Calculated properties

* YAgS2 (I41md): r²SCAN+rVV10 enthalpy of formation -1.55 eV/atom
* half-Heusler lithium zinc phosphide: hybrid DFT (HSE06) enthalpy of formation -0.65 eV/atom
* ordered Cs$_{0.5}$Li$_{0.5}$Br (P4/nmm, tetragonal): r²SCAN+rVV10 enthalpy of formation -1.90 eV/atom
* Ru$_2$LaP$_2$ (I4/mmm, tetragonal): optB86b-vdW enthalpy of formation -1.04 eV/atom
* AsOBr (P2$_1$, monoclinic): r²SCAN+D4 enthalpy of formation -0.90 eV/atom
* Nb$_2$Mg$_4$O$_9$ (P$\bar{3}$c1, trigonal): hybrid DFT (HSE06) enthalpy of formation -2.84 eV/atom; vs measured: formation enthalpy = -4424 kJ/mol (powder, DSC heat of reaction of MgO with Nb2O5)
* CsCuI4 (Cm): r²SCAN+rVV10 enthalpy of formation -0.57 eV/atom
* Li3Pd2Pt (P-62m): DFT (r2SCAN) enthalpy of formation -0.49 eV/atom
* cesium graphite (P6/mmm, hexagonal): DFT (r2SCAN) enthalpy of formation -0.08 eV/atom; vs measured: CsC8 (phase not stated): formation enthalpy = -20.2 kcal/mol (298 K)
* GaCu$_2$Ca$_2$ (Immm, orthorhombic): DFT (PBEsol) enthalpy of formation -0.28 eV/atom
* PbLi$_6$Si$_2$ (P$\bar{3}$m1, trigonal): DFT (PBEsol) enthalpy of formation -0.22 eV/atom
* Tl$_2$Ge$_2$Te$_3$ (C2, monoclinic): r²SCAN+rVV10 enthalpy of formation -0.10 eV/atom
* Tc$_2$MoTi (Fm$\bar{3}$m, cubic): DFT (r2SCAN) enthalpy of formation -0.40 eV/atom
* PbNb2O6 (P21/c): DFT (r2SCAN) enthalpy of formation -2.54 eV/atom
* PdBaO$_2$ (Cmcm, orthorhombic): r²SCAN+rVV10 enthalpy of formation -1.83 eV/atom
* Bi$_3$PbAc$_4$ (Pm$\bar{3}$m, cubic): r²SCAN+rVV10 enthalpy of formation -1.11 eV/atom